At the DFT-HSE06 level, monoclinic indium niobate shows a ΔEf of -2.4 eV/atom.

At the SCAN level, HfNbV2N4 (P4/mmm) (remark: doubtful: it includes the strain energy of another functional's geometry) shows a ΔEf of -1.4 eV/atom.

At the DFT-PBEsol level, Bi6S2Te7 (C2/m) shows a ΔEf of -0.2 eV/atom.

In the lab, Sb2Se3 (Pnma) shows a formation enthalpy of -127.9 kJ/mol (powder, 298.15 K, direct-synthesis block calorimetry). At the mBEEF level, antimonselite (antimony selenide) (remark: doubtful: it includes the strain energy of another functional's geometry) shows a ΔEf of -0.2 eV/atom.